With r2SCAN meta-GGA, we obtain for tetragonal LaPt2Ge2 (space group P4/nmm) a V/N of 19.5 Å³/atom.
With DFT (PBE), we obtain for cubic Tl2SiF6 a calculated minimum direct band gap of 5.00 eV.
Calculations on trigonal B4SeS3 (space group P-3m1) with r2SCAN meta-GGA yield a ΔEf of -0.40 eV per atom.
With r2SCAN meta-GGA, we obtain for cubic Pd2HgIn (space group Fm-3m) a ΔEf of -0.40 eV per atom.
With r2SCAN+rVV10, we obtain for monoclinic La3SbTe3 (space group C2) a V/N of 32.2 Å³/atom.
With r2SCAN+rVV10, we obtain for trigonal MoSi3N4F4 (space group P-3) a V/N of 12.2 Å³/atom.
With r2SCAN+rVV10, we obtain for Mg3Be2Te5 (space group Cmc21) a magnetic moment of 0.00 μ_B/atom.
Calculations on hexagonal NiTa3S6 (space group P6_3/mcm) with r2SCANh yield a calculated band gap of 0.00 eV. Experiment gives NiTa3S6 (P6322) a band gap of 0 eV (metallic, no gap).
With HSEsol, we obtain for orthorhombic TlF (space group Pbcm) a V/N of 21.5 Å³/atom. Experimentally, it has a volume of 21.68 Å³/atom (diffraction).
With r2SCAN+U, with Eu²⁺ and U = 5 eV, we obtain for trigonal Eu3(PO4)2 (space group P-3) an electronic band gap from Hubbard-corrected r2SCAN with 4f states included of 2.78 eV.
With r2SCAN meta-GGA, we obtain for cubic GdAu4Sn (space group F-43m) a ΔEf of -0.39 eV per atom.
Calculations on SrRh3Be2 (space group P6/mmm) with r2SCAN meta-GGA yield a mass density of 7.79 g/cm3, an E_compound − E_competing phases of 34 meV/atom, an E_coh of 4.75 eV per atom and a Fermi-level density of states of 0.42 per eV per atom.
With r2SCAN meta-GGA, we obtain for orthorhombic Mg3Sc2Si3O12 (space group Pnma) an electronic contribution to the dielectric constant from r2SCAN of 3.03.
With r2SCAN+U, we obtain for orthorhombic SrMnCl5 (space group Pmmm) a V/N of 32.6 Å³/atom.
Calculations on hexagonal GdCl3 with r2SCAN meta-GGA yield a ΔEf of -2.60 eV per atom. Experiment gives it a formation enthalpy of -239.6 kcal/mol (298 K, critical evaluation of experiments).
With HSE06 hybrid DFT, we obtain for orthorhombic SiH3Cl (space group Cmc2_1) a calculated minimum direct band gap of 7.16 eV.
Calculations on sulvanite Cu3NbSe4 (space group P-43m) with the Bethe-Salpeter equation (on r2SCAN's bands) yield a BSE binding energy of the lowest singlet exciton of 0.367 eV and a singlet–triplet energy gap ΔEST of 137.6 meV.
With HSE06+D3, we obtain for hexagonal PI3 (space group P6_3) a magnetic moment of 0.00 μ_B/atom.
Calculations on orthorhombic V3C2 (space group Fddd) with r2SCAN meta-GGA yield a ΔEf of -0.60 eV per atom.
With r2SCAN+rVV10, we obtain for trigonal CaSn2Se3 (space group P-3m1) a ΔEf of -1.03 eV per atom.
Calculations on AuI (space group P42/ncm) with HSE06 hybrid DFT yield a calculated minimum direct band gap of 2.82 eV.
With a fit to the RPA's screening (on r2SCAN's bands), we obtain for half-Heusler LiCdP (space group F-43m) an inverse range of the dielectric screening of 1.21 Å⁻¹.
Calculations on CaMg2P2 (space group P-3m1) (no spin) with r2SCAN meta-GGA yield a mass density of 2.32 g/cm3 and an E_coh of 3.60 eV per atom.
With r2SCAN meta-GGA, we obtain for cubic LiNiAlGe (space group F-43m) a magnetic moment of 0.00 μ_B/atom.
With r2SCAN+U+rVV10, we obtain for CsCr2Cl3F3 (space group P-1) (remark: the magnetic order is undecided) a largest atomic magnetic moment of 3.10 μB, a magnetic polarization J of 0.43 T, an abs(P(EF)) of 100 % and a lowest energy among non-FM spin configurations, referenced to FM of 4 meV per magnetic atom.
Calculations on cubic Au2Bi (space group Fd-3m) with r2SCAN meta-GGA yield a magnetic moment of 0.00 μ_B/atom.
Calculations on rhombohedral Sr2LuTaO6 (space group R-3) with HSE06 hybrid DFT yield a calculated band gap of 5.48 eV.
With r2SCAN meta-GGA, we obtain for triclinic Re3PS3 (space group P-1) a modulus of rigidity of 44 GPa and an E of 107 GPa.
With DFT (PBEsol), we obtain for tetragonal SrRu2As2 (space group I4/mmm) a V/N of 19.0 Å³/atom.
With DFT (PBE), we obtain for trigonal EuGe2 (space group P-3m1) a mass density of 6.86 g/cm3, an E_compound − E_competing phases of 13 meV/atom, an E_coh of 3.69 eV per atom and a Fermi-level density of states of 0.30 per eV per atom. In experiments on it, the density is 6.67 g/cm³ (hexagonal, EuGe2 type, pycnometry).
With HSE06 hybrid DFT, we obtain for RbRa2Br5 (space group I4/mcm) a calculated minimum direct band gap of 5.20 eV.
Calculations on MnBeGe (space group P4/nmm) with r2SCAN meta-GGA yield a V/N of 13.2 Å³/atom.